DFT results

alpha-GeSe [Pnma, #62] by LDA (VWN) → computed E_gap 0.6 eV; vs measured: band gap = 1.0 eV (single crystal, optical absorption)